Calculated properties

DFT-r2SCAN predicts that the neutral Cl vacancy (V(Cl)) (next to 1 Ag) in AuAgFr2Cl6 (I4/mmm, tetragonal) (relative to the pure elements, supercell of 30 atoms) has a defect formation energy of 1.8 eV.

DFT-r2SCAN predicts that a neutral S-on-Bi antisite (S(Bi)) in BiSrBS4 (P-1, triclinic) (supercell of 28 atoms) has a calculated largest Eg near the Fermi energy of 1.094 eV and a calculated electronic gap between occupied and empty levels of 0.561 eV.

DFT (LDA) gives a neutral Cu-on-In antisite (Cu(In)) in InCu3Au4 (C2/m, monoclinic) (supercell of 32 atoms) a D(E) averaged from about 0.4 eV below to about 0.4 eV above EF of 0.316 states/eV per atom.

In the lab, undoped LiTaO3 (R3c) shows a band gap of 4.8 eV (powder, UV-vis diffuse reflectance). DFT-HSE06 gives Si substituting for O in ferroelectric LiTaO3 (R3c) (1 in 24) a calculated largest Eg near the Fermi energy of 2.996 eV and a calculated electronic gap between occupied and empty levels of 1.198 eV.